Calculations on K2SnGeI6 in Pm with PET-MAD-S 1.6 (machine-learned potential) (remark: without LO-TO splitting) yield a highest phonon wavenumber at q = 0 (without LO–TO splitting) of 167 cm^-1.

Calculations on ordered Hg$_{0.5}$Zn$_{0.5}$SnO$_{2}$ in P4mm with SevenNet-0 (machine-learned potential) (remark: doubtful: it includes the strain energy of another functional's geometry) yield a formation enthalpy of -0.91 eV/atom.

With DFT-PBEsol, we obtain for w-aluminum nitride (P = 10 GPa) an arithmetic mean of the Voigt and Reuss shear moduli of 117.3 GPa, a VRH Young's modulus of 302.6 GPa, an elastic stiffness constant C$_{11}$ of 417.7 GPa, an elastic stiffness constant C$_{12}$ of 180.5 GPa and an elastic stiffness constant C$_{13}$ of 149.0 GPa. Measurements on AlN (P63mc) at ambient pressure find a shear modulus of 130 GPa, a Young's modulus of 340 GPa (98% AlN ceramic), a C12 of 148.5 GPa (single crystal, ultrasonic pulse-echo) and a C13 of 98.9 GPa (single crystal, ultrasonic pulse-echo). Measurements on AlN (wurtzite, P63mc) at ambient pressure find a C11 of 390 GPa.

Calculations on HgBa2Ca2Mn3O8 in P4/mmm with DFT (LDA) yield an electronic DOS in a window of about ±0.4 eV centered on the Fermi energy of 0.347 states/eV per atom, a spin polarisation near the Fermi level of -0.35 % and a largest local spin magnetic moment μ$_{spin}$ of 2.864 μ_B.

With MACE-MPA-0 (machine-learned potential), we obtain for Nb$_{2}$S$_{5}$ in Pmm2 (remark: without LO-TO splitting) a highest phonon wavenumber at q = 0 (without LO–TO splitting) of 370 cm^-1.

With DFT-HSE06, we obtain for pyrochlore Mn$_{2}$Y$_{2}$O$_{7}$ (alternating spin-up and spin-down (001) planes) a calculated minimum direct energy gap of 2.842 eV and a largest local spin magnetic moment μ$_{spin}$ of 2.976 μ_B.

With BLYP, we obtain for PdPtSi in F$\bar{4}$3m (biaxial ε$_{∥}$ = +3%, (001) plane) a V/N of 17.1 Å3/atom.

Calculations on B1 hafnium nitride with DFT-PBE (remark: without LO-TO splitting) yield a highest phonon wavenumber at q = 0 (without LO–TO splitting) of 497 cm^-1.

With DFT-PBEsol, we obtain for ordered GaAs$_{0.75}$P$_{0.25}$ in P$\bar{4}$3m a lowest zone-centre optic mode frequency (negative when imaginary) of 73.45 cm^-1.

With revTPSS, we obtain for Al$_{2}$ScLaO$_{6}$ in Imm2 a V/N of 10.3 Å3/atom.

Calculations on HInO2 in Pmn21 with HSE06@PBE yield a calculated electronic band gap of 3.79 eV. Experimentally, it has an optical gap of 3.7 eV (at an unstated temperature, by diffuse reflectance, on a powder).

Calculations on InGaAs2 in P3m1 with PET-MAD-S 1.6 (machine-learned potential) yield a lowest zone-centre optic mode frequency (negative when imaginary) of 54.41 cm^-1.

With PBE+U, we obtain for VCoAgO$_{4}$ in Pnma a largest local spin magnetic moment μ$_{spin}$ of 2.720 μ_B.

With r²SCAN+SOC, we obtain for ordered Sc$_{0.5}$Ga$_{0.25}$Al$_{0.25}$N in P4/mmm an elastic stiffness constant C$_{33}$ of 377.3 GPa, an elastic stiffness constant C$_{44}$ of 187.6 GPa, a ν$_{VRH}$ of 0.201, a polycrystalline P-wave velocity of 9.453 km s⁻¹, a transverse sound velocity v$_{t}$ of the polycrystalline aggregate of 5.781 km s⁻¹ and a Θ$_{D}$ (elastic) of 872.8 K.

Calculations on Hf$_{2}$PbBaO$_{6}$ in P4/mmm ((001) biaxial strain, ε$_{∥}$ = -2.4%, ε$_{⊥}$ = 0) with DFT-r2SCAN yield a mean NN distance of 2.205 angstrom, a shortest bond length from Ba to its first coordination sphere of 2.867 angstrom and a longest Ba–X distance (X = first-shell neighbor) of 2.903 angstrom.

With GFN1-xTB (tight binding), we obtain for ordered Al$_{0.5}$Ga$_{0.5}$P in P$\bar{4}$m2 (uniaxial strain ∥ [110]: -1.5%) a strain energy of 1.046 meV atom⁻¹ and a uniaxial normal stress (compression negative) of -1.018 GPa.